crystal, space group, system, method, volume [Å^3/atom], experiment
ZnPb4SSe4, #44, -, PBEsol, 25.8, -
Mg5CdZn4Sn2, I4/mmm, -, PET-OMat-S (machine-learned potential), 20.2, -
V4Co4SiGe3, #215, -, LDA, 13.0, -
ZrTiZnGa, #119, -, MS1, 16.9, -
SnZn3TeSe3, #6, -, r2SCAN, 26.5, -
BaHSCl, #186, -, PBEsol, 24.9, -
NaLi2O3, R32, -, r2SCAN, 10.1, -
Zr2CuZn, #123, -, HSE12s, 18.1, -
TaNb2Ti2Mo, #65, -, r2SCAN, 17.3, -
zinc-blende GaSb, #216, -, TM, 28.7, -
PbZrO3, #11, P = 12 GPa, PET-OMat-S (machine-learned potential), 13.0, "PbZrO3 (Pbam) at ambient pressure: volume = 14.27 Å³/atom (100 K, diffraction)"
TiMoN2, Pnnm, -, PET-MAD-S 1.6 (machine-learned potential), 9.9, -